We ran r2SCAN on monoclinic MgBeVN₃ (Cc) and found that its calculated direct gap Eg^dir is 2.45 eV.
When monoclinic TcO(SO₄) (C2/c) is calculated with HSE06, the calculated direct gap Eg^dir is 2.11 eV.
When BaYCuTe3 (Cmcm) is calculated with HSEsol, the calculated direct gap Eg^dir is 1.40 eV, the calculated SOC-corrected band gap is 0.79 eV, the density ρ is 6.15 g/cm³ and the energy relative to competing phases is -41 meV atom⁻¹.
We ran PBE on tetragonal NaWPN₄ (I-4) and found that its calculated direct gap Eg^dir is 2.53 eV.
When tetragonal Li₂CdGeSe₄ (I-42m) is calculated with r2SCAN, the calculated direct gap Eg^dir is 1.88 eV. When Li2CdGeSe4 (Pna21) is measured, the band gap is 2.5 eV (powder, diffuse reflectance).
When orthorhombic CoMnF₄ (Cmmm) is calculated with HSE06, the calculated direct gap Eg^dir is 4.79 eV and the density ρ is 4.19 g/cm³.
When monoclinic K₂PbCuCl₆ (P2₁/c) is calculated with HSE06, the calculated direct gap Eg^dir is 1.64 eV.
We ran HSE06 on CaAgBi (P63mc) and found that its calculated direct gap Eg^dir is 0.17 eV.